Simulation summary

Compound  Symmetry  Method  Remark  Result  experimental value
tetragonal LiMg2GaTe4  I-4  hybrid DFT (HSE06)  -  computed E_g (direct) 2.50 eV; computed band-gap energy (incl. SOC) 2.20 eV  -
tetragonal BeSb2O6  P42/mnm  hybrid DFT (HSE06)  -  computed E_g (direct) 3.60 eV; computed band-gap energy (incl. SOC) 3.61 eV; mass per unit volume 6.31 g/cc; decomposition energy ΔE_d (compound minus competing phases) 25 meV per atom  -
NdAgCl4  I41/a  hybrid DFT (HSE06)  4f levels left out  computed E_g (direct) 4.84 eV  -
tetragonal SrTa2O6  P4/m  hybrid DFT (HSE06)  -  computed E_g (direct) 4.22 eV; mass per unit volume 7.46 g/cc; decomposition energy ΔE_d (compound minus competing phases) 48 meV per atom  SrTa2O6 (orthorhombic, Pnma): band gap 4.4 eV
monoclinic LaVO4  P21/c  hybrid DFT (HSE06)  -  computed E_g (direct) 5.25 eV; computed band-gap energy (incl. SOC) 5.15 eV  optical gap 3.4 eV (roughly, from a Tauc plot that assumes an indirect gap, at room temperature, by diffuse reflectance, on a polycrystal)
trigonal Mg9(CN2)7(OH)2F2  P-3m1  hybrid DFT (HSE06)  -  computed E_g (direct) 1.37 eV  -
rhombohedral CsBaBi2Nb3O12  R32  DFT-PBEsol  -  computed E_g (direct) 3.61 eV  -
zinc-blende MgTe  -  hybrid DFT (HSE06)  -  computed E_g (direct) 3.27 eV; computed band-gap energy (incl. SOC) 2.99 eV  band gap 3.6 eV, band gap 3.4 eV (zincblende, direct, low temperature)
IrSbO3  R-3  hybrid DFT (HSE06)  -  computed E_g (direct) 2.01 eV  -
Sr2Mn2O4Se  Pnma  hybrid DFT (HSE06)  -  computed E_g (direct) 3.16 eV  -
tetragonal Mg9Zn8Mn8O25  I4/mmm  hybrid DFT (HSE06)  -  computed E_g (direct) 2.68 eV  -
rhombohedral AgCdI3  R-3  hybrid DFT (HSE06)  -  computed E_g (direct) 2.92 eV; mass per unit volume 5.16 g/cc; decomposition energy ΔE_d (compound minus competing phases) 42 meV per atom  -